DFT results

formula, symmetry, case, method, remark, result, experiment
Na2 Se4 Si1 Zn1, No. 121, -, PET-MAD-S 1.6 (machine-learned potential), without LO-TO splitting, highest phonon wavenumber at q = 0 (without LO–TO splitting) 425 cm^-1, -
Pb1 S2 Se2 W1, No. 164, constrained to the SnWS2Se2 lattice, HSE06, -, calculated Eg 0.00 eV, -
Au6 Ni5, No. 71, -, r²SCAN, -, average DOS within approximately ±0.4 eV of the Fermi level 0.986 states/eV per atom; DOS spin polarization near EF -61.89 %; largest local spin magnetic moment μ_spin 0.662 Bohr magnetons, -
Al3 Cu2 Gd1, No. 191, -, PBEsol, -, wavenumber of the lowest-lying optical phonon at the Brillouin zone centre (negative if imaginary) 121.0 cm^-1, -
F3 H1 Li4, No. 221, -1.5% [111] uniaxial strain, HSE06, -, volume per atom 8.0 A^3/atom, -
Al7 Co1 Mo1 Ta2, No. 8, -, vdW-DF2, -, volume per atom 15.9 A^3/atom, -
ordered In0.5Ga1.5Al2NAs3, No. 8, -, SevenNet-0 (machine-learned potential), without LO-TO splitting, highest phonon wavenumber at q = 0 (without LO–TO splitting) 406 cm^-1, -
B1 F5 Pb1, No. 31, -, HSE12, -, calculated direct band gap 7.617 eV; optical transition energy (median) 11.75 eV, -
C3 Ge6 Si5, No. 8, at 6 GPa, PBEsol, -, average DOS within approximately ±0.4 eV of the Fermi level 0.104 states/eV per atom, -
C6H14F2N2O10Sn2, No. 2, at 1 GPa, rev-vdW-DF2, -, orientationally averaged effective hole mass (harmonic average) 2.409 m0, -
Mo2S2SeTe, -, "sheet, +1.6% biaxial strain in its plane", G0W0+BSE, -, lowest direct exciton binding energy 0.468 eV; EX (lowest bright state) 1.713 eV, -
Sr3CaS4, P4/mmm, -, r²SCAN, -, elastic stiffness c13 19.80 GPa; elastic stiffness c33 123.6 GPa; elastic stiffness c44 29.01 GPa; Poisson's ratio νH in the Hill approximation 0.225; polycrystalline P-wave velocity 5.532 km s⁻¹; aggregate shear-wave velocity VS 3.297 km s⁻¹, -
Ag1 Bi2 Cl1 S3, No. 11, -, rSCAN, -, conduction-band effective mass 0.32 m0, -
Cs2Rb2TeSe, Imma, -, r2SCANh, -, calculated Eg 2.77 eV, -
Co2 Fe2 Pd3, No. 160, -, PBEsol, -, volume per atom 12.7 A^3/atom, -
MoRh6Ga, P4/mmm, -, optB88-vdW, -, average DOS within approximately ±0.2 eV of the Fermi level 0.666 states/eV per atom, -
Mo7Ru, Im-3m, on the lattice of V7Ru, PBEsol, -, Poisson's ratio νH in the Hill approximation 0.348; polycrystalline P-wave velocity 7.803 km s⁻¹; aggregate shear-wave velocity VS 3.763 km s⁻¹; Debye temperature from elastic constants 537.1 K, -
ordered Hf0.5Zr0.5CuGa, No. 187, +1% [0001] uniaxial strain, HSE06, -, average DOS within approximately ±0.4 eV of the Fermi level 0.510 states/eV per atom; total energy per atom referenced to zero strain 0.275 meV per atom; uniaxial stress σ (positive in tension) 1.087 GPa, -
zirconium triselenide, No. 11, +1.6% [001] uniaxial strain, r2SCAN+D3(BJ), -, total energy per atom referenced to zero strain 0.677 meV per atom; uniaxial stress σ (positive in tension) 0.607 GPa, -
rock-salt zinc(II) sulfide, No. 225, -, HSE06, -, calculated direct band gap 3.455 eV, "ZnS (sphalerite, F-43m): band gap 3.7 eV (0 K)"
Ca1 Mn2 P2, No. 139, alternating spin-up and spin-down (001) planes, SOGGA11, doubtful: it includes the strain energy of another functional's geometry, energy referenced to the solution from a ferromagnetic initial guess 4.41 meV per Mn atom, -
cadmium diarsenate, No. 2, -, r²SCAN, -, volume per atom 13.9 A^3/atom, "Cd2As2O7 (C2/m): volume 13.55 Å³/atom (293 K, diffraction)"
LaFeO3, R-3c, spins 90° spiral, WC, -, magnetic moment per atom 0.00 μB/atom, "LaFeO3 (orthorhombic perovskite, Pnma): saturation moment per atom 0.0088 μB (single crystal, in a saturating field, weak ferromagnetic moment of canted antiferromagnet, bulk)"
CaTcF6, Fm-3m, -, PBEsol, -, volumetric mass density 2.908 g cm⁻³; mean nearest-neighbour distance 1.965 Å; a 8.318 Å; shortest distance between technetium and a neighbouring atom 1.926 Å, -
ordered Nb0.75Ta0.25O2, No. 47, -, MACE-MPA-0 (machine-learned potential), without LO-TO splitting, highest phonon wavenumber at q = 0 (without LO–TO splitting) 607 cm^-1, -
AsSI, P-1, -, LDA, doubtful: it includes the strain energy of another functional's geometry, formation energy -0.37 eV atom⁻¹, -
In1 Pd3 Sn2, No. 191, -, WC, -, calculated Eg 0.00 eV, -
Al3 Co1 Nb2, No. 166, -, PBEsol, -, elastic stiffness c33 304.4 GPa; elastic stiffness c44 109.6 GPa; Poisson's ratio νH in the Hill approximation 0.241; polycrystalline P-wave velocity 7.119 km s⁻¹; aggregate shear-wave velocity VS 4.156 km s⁻¹; Debye temperature from elastic constants 562.3 K, -
Co2 Ge2 La1, No. 139, -, PET-OMat-S (machine-learned potential), without LO-TO splitting, highest phonon wavenumber at q = 0 (without LO–TO splitting) 271 cm^-1, -
mercuric sulfide, No. 156, -, MACE-MPA-0 (machine-learned potential), -, formation energy -0.14 eV atom⁻¹, "HgS (α (cinnabar), P3121): formation enthalpy -58.2 kJ/mol, or -0.302 eV/atom (298 K)"
Fe1 Mn1, No. 51, -, WC, -, average DOS within approximately ±0.2 eV of the Fermi level 1.163 states/eV per atom; average Fermi velocity 2.998 10⁵ m/s, -
Cu1 Dy1 Ge2 Ni1, No. 119, -, MACE-MPA-0 (machine-learned potential), -, compression modulus 112 GPa, -